DFT results

With r2SCAN, we obtain for SmZn₁₂ (I4/mmm) a volume of 15.2 A^3/atom. Experimentally, it has a volume of 15.98 Å³/atom (diffraction).